MgHgGe2As3P (P1) / PET-OMAD-S+D3(BJ) (machine-learned potential) (remark: without LO-TO splitting) / maximum zone-center phonon frequency (no LO-TO splitting) 379 cm^-1
ZrTi2CuCd2 (I4/mmm) / MACE-MPA-0 (machine-learned potential) / E_f -0.02 eV/atom
Ga2S3 (Imm2), +1% biaxial strain in the (001) plane / r²SCAN / calculated min. direct gap 2.054 eV [measured: unstrained Ga2S3 (monoclinic, Cc): band gap 3.05 eV (single crystal, 300 K, thermoreflectance)]
NbVO5 (Pmn21), +1.6% biaxial strain in the (001) plane / r²SCAN / strain energy per atom 3.339 meV atom⁻¹ / average in-plane stress (tensile positive) 2.460 GPa
NbPt2Al3 (P4/mmm) / r²SCAN / volume per atom 15.1 Å3/atom
MgCdSeS (P1) / WC / E_f -0.94 eV/atom
ordered Mg0.5Hg0.5S (Cm) / PET-OMAD-S (machine-learned potential) / isotropic shear modulus μ (Hill approximation) 20.27 GPa / VRH-averaged elastic modulus E 53.97 GPa / Poisson's ratio (Voigt–Reuss–Hill average) 0.332 / polycrystalline longitudinal elastic wave velocity vl 3.804 km/s / transverse elastic wave velocity in the polycrystal 1.909 km/s / Debye temperature from elastic wave velocities 229.0 K
PdNiGe (P4/nmm), -0.5% uniaxial strain along [001] / PBEsol / volume per atom 13.3 Å3/atom
ScInNb2S8 (P2) / LDA / E_f -1.02 eV/atom
SnGeSi (P-3m1), +4.5% biaxial strain in the (0001) plane / rSCAN / density of states N(E) averaged over approximately EF ± 0.2 eV 0.056 states/eV per atom
Ba2SrAs2 (P-3m1), +1.5% biaxial strain in the (0001) plane / PET-OMAD-S (machine-learned potential) (remark: without LO-TO splitting) / maximum zone-center phonon frequency (no LO-TO splitting) 135 cm^-1
TeOBr2I2 (C2/m) / r2SCAN+rVV10 / volume per atom 30.0 Å3/atom
Nb2MoCo (P4/mmm), +2.4% uniaxial strain along [001] / HSE06 / net spin moment 0.36 μB per atom
Zr4PdPt3Ge4 (P-43m) / r²SCAN / E_f -1.06 eV/atom
V2NbMoC3 (R3m) / HSE06 / calculated band-gap energy 0.00 eV
BaIrCl6 (R-3m) / r²SCAN (remark: without LO-TO splitting) / maximum zone-center phonon frequency (no LO-TO splitting) 364 cm^-1
Sn3Ge4C (P3m1), at 3 GPa / PBEsol / volume per atom 22.8 Å3/atom
C15 NbCr2 / HISS / lowest zone-center optical phonon frequency (negative if imaginary) 198.2 cm^-1
CaPdRhP2 (I-4m2) / LDA / density of states N(E) averaged over approximately EF ± 0.2 eV 0.496 states/eV per atom
Ba2ScO4 (I4/mmm) / r2SCAN+SOC / density of states N(E) averaged over approximately EF ± 0.2 eV 1.143 states/eV per atom
Sr2Cu3Sn (R-3m) / PBEsol / calculated band-gap energy 0.00 eV
M'-gadolinium tantalate / r²SCAN / calculated band-gap energy 4.49 eV
orthorhombic zinc silicon nitride, -0.5% biaxial strain in the (001) plane / r2SCAN+D3(BJ) / static dielectric constant ε0 9.1
Sr2YAgSe4 (P2/m) / evGW0@r2SCAN / calculated band-gap energy 2.12 eV